* LiC (Immm), -2% biaxial strain in the (001) plane: DFT (PBE) largest C–ligand distance in the first coordination shell 1.255 Å, lattice strain perpendicular to the (001) planes 0.700 %
* antiperovskite Ca₃SbN, -2% uniaxial deformation along [110]: GLLB-SC theoretical min. direct gap 1.478 eV
* triiron aluminide (Fm3̄m): DFT-LDA magnetic moment 1.19 Bohr magnetons per atom; vs measured: saturation moment per atom = 1.3 μB
* Mo3VS7Se (Cm), at 6 GPa: PBE+D3(BJ) (remark: doubtful) mean density of states in a window of roughly ±0.4 eV centred on EF 0.246 states/eV per atom
* 2H delafossite copper indium oxide, +1% uniaxial deformation along [0001]: AM05 (remark: doubtful) mh* (harmonic average over directions) 2.778 mₑ, uniaxial normal stress (compression negative) 2.587 GPa
* Ge3As4 (I-43d): DFT (PBEsol) total-energy difference E − E_P63/m -33.78 meV per atom
* cadmium chloride (R3̄m), -0.75% uniaxial deformation along [11̄00]: PBE+D3(BJ) atomic volume 24.9 Å^3/atom; vs measured: unstrained CdCl2 (R-3m): volume = 24.94 Å³/atom (diffraction)
* IrSrBaO₄ (I4mm), +4.5% [110]/[001] shear strain: PW91 mean density of states in a window of roughly ±0.2 eV centred on EF 0.533 states/eV per atom
* Mg2Cd2Se3Te (Pmm2): DFT (PBE) (remark: doubtful) one-third of the trace of the high-frequency dielectric tensor 6.236, polarization-averaged long-wavelength refractive index 2.497
* Al₃CuNi₂ (P4mm), +2.4% uniaxial deformation along [001]: MACE-MPA-0 (machine-learned potential) atomic volume 12.6 Å^3/atom
* BaZnCO3F2 (P63/m), +1.5% biaxial strain in the (10-10) plane: PET-OMat-S (machine-learned potential) total energy per atom referenced to zero strain 1.502 meV per atom, mean in-plane stress σ∥ (positive = tensile) 1.158 GPa
* Ag₇InO₄ (C2/m), biaxially strained by +1.5% in the (001) plane: DFT (PBEsol) total energy per atom referenced to zero strain 0.391 meV per atom, mean in-plane stress σ∥ (positive = tensile) 0.244 GPa
* tetragonal rutile vanadium dioxide, biaxially strained by +2.25% in the (110) plane: DFT (PBEsol) lattice constant a 4.572 Å, lattice parameter c 2.870 Å, ρ 4.593 g/cc, mean nearest-neighbour (NN) spacing 1.923 Å, shortest bond length from V to its first coordination sphere 1.915 Å, largest V–ligand distance in the first coordination shell 1.978 Å; vs measured: unstrained VO2 (rutile, P42/mnm): a = 4.554, c = 2.856 Å (high-temperature metallic phase); unstrained VO2 (tetragonal, P42/mnm): density = 4.65 g/cm³ (theoretical density)
* SnSiGe₂ (C2/m), biaxially strained by +1% in the (001) plane: DFT (PBE) total energy per atom referenced to zero strain 1.751 meV per atom, mean in-plane stress σ∥ (positive = tensile) 1.125 GPa
* MoWO₆ (Pmm2), -0.75% uniaxial deformation along [001]: DFT (PBEsol) (remark: doubtful: the gap is so narrow that the bands may be inverted) me* 0.22 mₑ
* AlGa₄YN₆ (Cm): DFT (r2SCAN) theoretical min. direct gap 2.716 eV